First-principles data

[EAM (force field)] Pd in Cmcm: average volume per atom = 14.8 Å³ per atom [measured: Pd (Fm-3m): volume 14.75 Å³/atom (diffraction)]
[DFT-HSE06] SrPbTe2 in R-3m: calculated lowest direct band-gap energy E_dir = 2.140 eV
[Stillinger-Weber (force field)] 15R-zinc sulfide in R3m, +4.5% biaxial strain parallel to (0001): E_strained − E_unstrained = 25.68 meV/atom, mean in-plane stress σ∥ (positive = tensile) = 5.173 GPa
[optB86b-vdW] YAu₄In in Cmmm (remark: doubtful: it includes the strain energy of another functional's geometry): enthalpy of formation = -0.55 eV atom⁻¹
[WC] half-Heusler ZrRuTe: elastic stiffness constant C44 = 61.78 GPa, Poisson's ratio (Voigt–Reuss–Hill average) = 0.315, vL (polycrystal) = 5.306 km s⁻¹, polycrystalline transverse sound velocity = 2.757 km s⁻¹, θD from the mean sound velocity = 334.2 K
[BLYP] Zr₂Co in I4/mcm: enthalpy of formation = -0.30 eV atom⁻¹ [measured: formation enthalpy -79.19 kJ/mol (298 K, direct synthesis calorimetry)]
[DFT-HSE06] SrSnSe₂ in R-3m: calculated band-gap energy = 1.58 eV
[PBEsol+D3(BJ)] Cs₃RbAu₂As₂ in Pm: average volume per atom = 30.9 Å³ per atom
[DFT-r2SCAN] InGa3PBi3 in Amm2 (remark: without LO-TO splitting): highest-frequency Γ mode without LO–TO splitting = 270 cm⁻¹
[DFT-PBEsol] InGaAl3N5 in Imm2 (remark: without LO-TO splitting): highest-frequency Γ mode without LO–TO splitting = 784 cm⁻¹
[MACE-MPA-0 (machine-learned potential)] La₂Au₄ZnGaIn₂ in C222: enthalpy of formation = -0.60 eV atom⁻¹
[DFT-PBEsol] Ba2Sr2Bi2O in I4/mmm: average volume per atom = 33.9 Å³ per atom
[DFT-HSE06] CrPtS₂ in R-3m (remark: doubtful: it relaxed to a cell whose proportions differ from the given one's by over 8%): magnetic moment = 0.72 μ_B/atom
[DFT-PBEsol] Al₅P₂As₂Sb in I-4m2 (remark: without LO-TO splitting): highest-frequency Γ mode without LO–TO splitting = 423 cm⁻¹
[DFT-HSE06] Ni2In3 in P-3m1 (remark: without LO-TO splitting): highest-frequency Γ mode without LO–TO splitting = 201 cm⁻¹
[DFT-PBEsol] MgCdRh2N2 in P4/mmm: incompressibility = 150 GPa
[DFT-PBEsol] Cd₃STe₂ in C2 (remark: doubtful: it relaxed to a cell whose proportions differ from the given one's by over 8%): calculated band-gap energy = 0.00 eV
[DFT-PBEsol] BaZn₃Al in I4mm: bulk resistivity × MFP, basal plane = 12.29 10⁻¹⁶ Ω m², ρλ figure of merit for c-axis transport = 15.29 10⁻¹⁶ Ω m², Poisson's ratio (Voigt–Reuss–Hill average) = 0.319, vL (polycrystal) = 3.801 km s⁻¹, polycrystalline transverse sound velocity = 1.961 km s⁻¹, θD from the mean sound velocity = 234.8 K
[DFT-PBEsol] BaGeP in P-6m2 (remark: without LO-TO splitting): highest-frequency Γ mode without LO–TO splitting = 228 cm⁻¹
[DFT-r2SCAN] KNa₂BN₂ in I4/mmm: average volume per atom = 15.1 Å³ per atom
[DFT-HSE06] SrCaLa2Rh in P4/mmm: enthalpy of formation = -0.38 eV atom⁻¹
[DFT-HSE06] Cd₂SnGeN₄ in I-4, same cell size and shape as Zn₂SnGeN₄: calculated lowest direct band-gap energy E_dir = 1.879 eV
[DFT-HSE06] ScGe₂SbTe₅ in Cm: enthalpy of formation = -0.42 eV atom⁻¹
[DFT-HSE06] Hg2SnGeAs4 in I-42m: density of states within about 0.4 eV of the Fermi energy = 0.076 states/eV per atom